1. CoCuPt$_8$ (Cmmm): DFT-r2SCAN atomic volume 14.6 Å^3/atom
2. Ba$_2$SnPbO$_6$ (C2/m), +2% strain applied along the [100] axis: DFT-HSE06 atomic volume 14.9 Å^3/atom
3. Cu$_2$Sn$_3$ (P$\bar{3}$m1): r²SCAN-L mean density of states in a window of roughly ±0.2 eV centred on E$_F$ 0.412 states/eV per atom
4. L12 Pt$_3$In: r²SCAN+SOC mean density of states in a window of roughly ±0.2 eV centred on E$_F$ 0.694 states/eV per atom, average Fermi velocity 3.596 10⁵ m/s
5. SrAg$_2$SiS$_4$ (I222): SCAN0 theoretical bandgap energy 2.66 eV [experimental value: SrAg2SiS4 (tetragonal Ag2BaGeS4 type, I-42m): band gap 2.08 eV (powder, diffuse reflectance)]
6. YTi$_2$Ga$_4$ (I4/mmm): DFT-PBEsol atomic volume 17.2 Å^3/atom [experimental value: volume 17.65 Å³/atom (diffraction)]
7. Ti$_3$Fe$_2$Zn (P4/mmm): DFT-HSE06 ΔE$_f$ -0.03 eV/atom
8. IrCu (P4/nmm): MN12-SX (remark: doubtful: the k-mesh, or the interpolation on it, may be too coarse) mean density of states in a window of roughly ±0.2 eV centred on E$_F$ 0.374 states/eV per atom, average Fermi velocity 5.448 10⁵ m/s
9. half-Heusler ScPdBi: DFT-r2SCAN ΔE$_f$ -0.92 eV/atom
10. LiNbO3-type MgTiO3 (R3c): HSE06+BSE E$_b$^exc of the direct-exciton ground state 0.861 eV, E$_X$ (lowest bright state) 4.476 eV, n(589 nm) with excitonic effects 2.297 [experimental value: MgTiO3 (geikielite (hexagonal), R-3): refractive index 2.19 (mean index)]
11. K$_4$Cu$_4$SeS$_3$ (Imm2): DFT-PBEsol atomic volume 21.6 Å^3/atom
12. B11 TiAu, +1.6% strain applied along the [001] axis: rev-vdW-DF2 (remark: without LO-TO splitting) maximum zone-center phonon frequency (no LO-TO splitting) 282 cm⁻¹
13. CuAu-ordered AgInSe$_2$ (P$\bar{4}$m2): PET-MAD-S 1.6 (machine-learned potential) ΔE$_f$ -0.52 eV/atom [experimental value: AgInSe2 (I-42d): formation enthalpy -241.8 kJ/mol]
14. Hf$_2$N$_2$Se (Immm): DFT-PBEsol S-wave velocity of the polycrystalline material 2.649 km s⁻¹, Debye temperature Θ$_D$ from the average sound velocity 342.0 K
15. Ti$_2$Ag (I4/mmm), +2% [100] uniaxial strain, lateral dimensions fixed: DFT-HSE06 mean density of states in a window of roughly ±0.2 eV centred on E$_F$ 0.379 states/eV per atom, average Fermi velocity 5.265 10⁵ m/s, total energy per atom referenced to zero strain 4.905 meV per atom, σ (uniaxial, tension positive) 4.346 GPa
16. MoTaW$_4$ (Cmmm): PBEsol+DMFT largest lasting magnetic moment of any d shell in the paramagnetic regime 0.034 μ_B, maximum short-time (τ = 0) d-shell moment 1.727 μ_B, QP mass enhancement 1.017
17. Na$_3$As (P6$_3$/mmc): DFT-PBEsol bulk modulus B 24 GPa [experimental value: bulk modulus 24.5 GPa (α)]
18. TaNiGa (P$\bar{6}$m2): DFT-r2SCAN ΔE$_f$ -0.31 eV/atom
19. Ta$_3$AlB$_8$ (P6/mmm): OFR2 mean density of states in a window of roughly ±0.4 eV centred on E$_F$ 0.237 states/eV per atom
20. Mg2YIn5O2 (I4/mmm): DFT-PBEsol mean density of states in a window of roughly ±0.4 eV centred on E$_F$ 0.410 states/eV per atom, max. Γ phonon freq. (computed cell) 462.1 cm⁻¹
21. Ti$_6$BAs$_2$ (P$\bar{6}$2m), using the Ti$_6$BP$_2$ cell parameters: DFT-HSE06 mean density of states in a window of roughly ±0.2 eV centred on E$_F$ 0.261 states/eV per atom
22. IrAg$_3$ (Cmmm): vdW-DF3-opt2 atomic volume 16.1 Å^3/atom
23. ZnIn$_2$Te$_2$Se$_2$ (C2): TASK theoretical bandgap energy 1.82 eV
24. TiCuGaAl (Pmmm): MS1 (remark: doubtful: it includes the strain energy of another functional's geometry) ΔE$_f$ -0.44 eV/atom
25. V-phase Sc$_2$AlSi$_2$: DFT-r2SCAN atomic volume 17.3 Å^3/atom
26. wurtzite MgTe (P6$_3$mc), -3% strain applied along the [11$\bar{2}$0] axis: LAK atomic volume 34.2 Å^3/atom [experimental value: unstrained MgTe (P63mc): volume 32.42 Å³/atom (diffraction)]
27. Ag$_3$Mg$_2$BiO$_6$ (C2/m): r²SCAN-L atomic volume 13.7 Å^3/atom
28. CsRbLi$_2$S$_2$ (P4mm): r²SCAN+D4 atomic volume 24.6 Å^3/atom
29. SnGeSi4 (P3m1), +1.6% uniaxial strain along [0001]: DFT-r2SCAN average transverse strain -0.268 %
30. Au$_2$SiTe$_3$ (Cmc2$_1$): rVV10 ΔE$_f$ 0.05 eV/atom
31. MnFe$_2$Ni (I4/mmm): r²SCAN-L net magnetic moment μ 1.29 μB/atom
32. K$_3$Na$_6$AsP$_2$ (Immm): DFT-r2SCAN mean clamped-ion dielectric constant 5.994, orientationally averaged refractive index in the long-wavelength limit 2.448